Benchmark for KCd13 (Fm-3c)

Volume: calculated: r2SCAN 23.69 Å³/atom; PET-OMat-S (machine-learned potential) 24.96 Å³/atom; PBEsol 23 Å³/atom | lab: 23.39 Å³/atom (diffraction)
Lattice constant a: calculated: PBEsol 13.65 Å | lab: 13.803 Å (X-ray powder diffraction)